DFT results

We ran PBEsol on chalcopyrite AgInSe2 in I-42d (+0.5% biaxial strain in the (110) plane) and found that its mean atomic volume is 27.4 Å³/atom. Measurements on unstrained AgInSe2 (I-42d) find a volume of 27.27 Å³/atom (diffraction). When AgYTe2 in I-42d is calculated with r2SCAN, the mean atomic volume is 37.1 Å³/atom. We ran r2SCAN on Hf₂Mn₂N in #65 and found that its mean atomic volume is 14.8 Å³/atom. When ordered Ge₀.₅Sn₀.₅S₀.₅Te₀.₅ in #119 is calculated with r2SCAN, the mean atomic volume is 26.1 Å³/atom. When scheelite-type BaMoO4 in I41/a (-1.5% uniaxial strain along [100]) is calculated with r2SCAN, the mean atomic volume is 16.7 Å³/atom. In the lab, unstrained BaMoO4 (I41/a) shows a volume of 16.67 Å³/atom (298 K, diffraction). When SrPd₂CdAl in #119 is calculated with rSCAN, the mean atomic volume is 21.6 Å³/atom. When Zr₄RuAu in #123 is calculated with r2SCAN, the mean atomic volume is 20.1 Å³/atom. We ran LDA on Sn₂Te₃ in #166 (biaxially strained by +3.6% in the (0001) plane) and found that its mean atomic volume is 30.8 Å³/atom. When MgZrN₂ in #141 is calculated with r2SCAN, the mean atomic volume is 11.4 Å³/atom. When Mg2CuInSe4 in P1 (P1 order with 50% unlike pairs) is calculated with MACE-MPA-0 (machine-learned potential), the mean atomic volume is 26.2 Å³/atom. When ordered LiTa₀.₅Nb₀.₅O₃ in #44 is calculated with r2SCAN, the mean atomic volume is 12.4 Å³/atom. We ran r2SCAN on NpAl₃ in #221 (remark: not the ground state) and found that its mean atomic volume is 19.1 Å³/atom. We ran PBEsol on ordered Rb₂K₀.₅Na₀.₅Bi in #187 and found that its mean atomic volume is 45.1 Å³/atom. We ran r2SCAN on Ba₆AlPbSb in #174 and found that its mean atomic volume is 43.9 Å³/atom. When wolframite-type MgWO4 in P2/c is calculated with HSE06, the mean atomic volume is 10.9 Å³/atom. In the lab, it shows a volume of 10.98 Å³/atom (diffraction). We ran r2SCAN on Au2CuIn in Pmmn and found that its mean atomic volume is 17.1 Å³/atom. We ran PBEsol on NbB₄ in #71 and found that its mean atomic volume is 9.0 Å³/atom. When CsSrBi in #129 (at 3 gigapascals) is calculated with SG4, the mean atomic volume is 41.9 Å³/atom. We ran HISS on YGe₃ in #63 (at 2 gigapascals) and found that its mean atomic volume is 19.9 Å³/atom. We ran r2SCAN on ZrCoSi in #62 (biaxially strained by -3% in the (100) plane) and found that its mean atomic volume is 14.1 Å³/atom. We ran PET-MAD-S 1.6 (machine-learned potential) on rock-salt gallium(III) arsenide in #225 and found that its mean atomic volume is 18.9 Å³/atom. Measurements on GaAs (F-43m) find a volume of 22.59 Å³/atom (diffraction). We ran PBEsol on CoMn in #156 and found that its mean atomic volume is 10.2 Å³/atom. When CoCu₃ in #65 is calculated with r2SCAN, the mean atomic volume is 11.4 Å³/atom. When K2Cd2STeSe in Cm (-0.75% biaxial strain in the (001) plane) is calculated with r2SCAN, the mean atomic volume is 31.5 Å³/atom. We ran HSE06 on RuNi3Cu4 in Cmm2 (remark: doubtful) and found that its mean atomic volume is 12.2 Å³/atom. We ran r2SCAN on Y₂CoMnCSi₂ in #8 (uniaxial strain ε = -1% along [001]) and found that its mean atomic volume is 15.4 Å³/atom. We ran PBEsol on La₃Co₂Zn₂ in #12 and found that its mean atomic volume is 22.1 Å³/atom. We ran HSE06 on Na2VS2F in C2/m (at 8 GPa) (remark: doubtful: it relaxed to a cell whose proportions differ from the given one's by over 8%) and found that its mean atomic volume is 14.7 Å³/atom. We ran MACE-MPA-0 (machine-learned potential) on CaPtO3 in P63/mmc and found that its mean atomic volume is 13.5 Å³/atom. In experiments on CaPtO3 (Cmcm), the volume is 11.40 Å³/atom (diffraction). When In₅GaSb₆ in #156 (at 8 gigapascals) is calculated with PBEsol, the mean atomic volume is 29.2 Å³/atom. When ordered Al₀.₅Ga₀.₅ in #166 is calculated with r2SCAN, the mean atomic volume is 16.6 Å³/atom. We ran PET-OMAD-S (machine-learned potential) on BaAl2ZrO6 in P4/mmm (at 10 GPa) and found that its mean atomic volume is 9.9 Å³/atom.